Task: estimate the LC-ωPBE result for AuTeI in P2<sub>1</sub>/c (lattice parameters and atomic positions from r2SCAN+rVV10).
Answer: calculated band gap 5.15 eV
Measurements on AuTeI (P21/c) find an optical gap of 0.9 eV (approximate value, spectral reflectance).

Q: What does r²SCAN+D4 give for B2 CoAl?
A: The spin moment of Co is 0.56 μB.

Q: What does vdW-DF3-opt2 give for orthorhombic K<sub>3</sub>SbS<sub>4</sub>?
A: The volume is 28.2 Å³/atom.
In the lab, it shows a volume of 29.12 Å³/atom (diffraction).

Task: estimate the LAK result for InNbO4 in P2/c.
Answer: bulk modulus 175 GPa
Measurements on it find a bulk modulus of 179 GPa (powder, synchrotron X-ray diffraction under pressure).

Task: estimate the revPBE result for InBr<sub>3</sub> in C2/m (remark: it relaxed far from the starting structure).
Answer: calculated band gap 2.72 eV

Task: estimate the B3LYP result for rock-salt CrN.
Answer: spin moment of Cr 2.44 μB
As measured, it has an ordered moment of 2.4 μB (for Cr, in the orthorhombic phase below the Néel point, by neutron diffraction).

Task: estimate the CAM-B3LYP result for CsCuZrS<sub>3</sub> in Cmcm (at the r2SCAN geometry).
Answer: calculated band gap 4.19 eV
Experiment gives it a band gap of 1.42 eV (diffuse reflectance).

Task: estimate the B3LYP result for KH<sub>3</sub>Se<sub>2</sub>O<sub>6</sub> in Pbcn.
Answer: calculated band gap 6.67 eV
When it is measured, the optical gap is 4.9 eV (single crystal, 298 K, approximate value, optical absorption edge).